{"formula": "cubic BaPtAs (502) surface", "xc": "DFT (r2SCAN)", "vacuum work function [eV]": 3.0}
{"formula": "Ta2O5", "sg": "Pmmn", "xc": "hybrid DFT (HSE06)", "theoretical min. direct gap [eV]": 4.40, "bandgap calculated with spin–orbit coupling (SOC) [eV]": 3.76, "experiment": "Ta2O5 (Amm2): band gap = 4.0 eV (powder, diffuse reflectance); Ta2O5 (phase not stated): band gap = 3.9 eV"}